Calculated properties

Hg₄SnSe₂Te₃ [#160] by LDA (remark: doubtful: it includes the strain energy of another functional's geometry) -> formation energy from the elements -0.2 eV atom⁻¹
LaAu₂SbAs [#129], on the lattice of LaPd2SbAs by AM05 (remark: doubtful) -> density of states within about 0.2 eV of the Fermi energy 0.255 states/eV per atom
Fe4Co3PdB4 [Amm2], +3.6% shear strain between [100] and [010] by BEEF-vdW -> density of states within about 0.4 eV of the Fermi energy 0.844 states/eV per atom, spin polarization near the Fermi level -37.02 %, largest local magnetic moment (spin contribution) 1.993 μ_B
Sc₂Cu₉Ga [#123], on the lattice of Sc2Co9Ga by HISS -> density of states within about 0.4 eV of the Fermi energy 0.382 states/eV per atom
SrCuGe₃ [#107] by r2SCAN -> incompressibility 71 GPa
PdNi2In [P4/mmm] by PBEsol -> computed bandgap energy 0.0 eV
Hf₄BP₃ [#221], at 3 GPa by MS1 -> average volume per atom 17 Å³ per atom
In₃As₂Sb [#164], +2.4% uniaxial strain along [0001], other dimensions held by r2SCAN -> average nearest-neighbor distance 2.877 angstrom, minimum distance from Sb to its nearest neighbors 3.128 angstrom, distance from antimony to the furthest atom in its first coordination sphere 3.128 angstrom
MnP-type vanadium monosulfide, -2.4% biaxial strain in the (010) plane, other dimensions held by r2SCAN -> average nearest-neighbor distance 2.293 angstrom, minimum distance from S to its nearest neighbors 2.293 angstrom, distance from sulfur to the furthest atom in its first coordination sphere 2.447 angstrom
Ta₄Nb₅ [#164] by HSE06 -> density of states within about 0.2 eV of the Fermi energy 1.097 states/eV per atom
ScPdSn₂ [#129] by LDA (VWN) -> density of states within about 0.2 eV of the Fermi energy 0.563 states/eV per atom
CrTi₂MoN₄ [#160] by PBEsol -> net spin moment 0.3 μB/atom
TiPt₂Al [#123] by EAM (force field) (remark: doubtful: it relaxed to a cell whose proportions differ from the given one's by over 8%) -> average volume per atom 16 Å³ per atom
Pd₆AuAl₂ [#69] by PBEsol -> lowest zone-center optical phonon frequency (negative if imaginary) 65.42 1/cm
CsTlCu2Cl4 [I222] by HSE06 (remark: doubtful: it relaxed to a cell whose proportions differ from the given one's by over 8%) -> computed smallest valence-to-conduction band gap at the same k-point 4.364 eV
NbAs2 [C2/m] by r2SCAN -> average volume per atom 18 Å³ per atom [experiment: volume = 18.01 Å³/atom (295 K, diffraction)]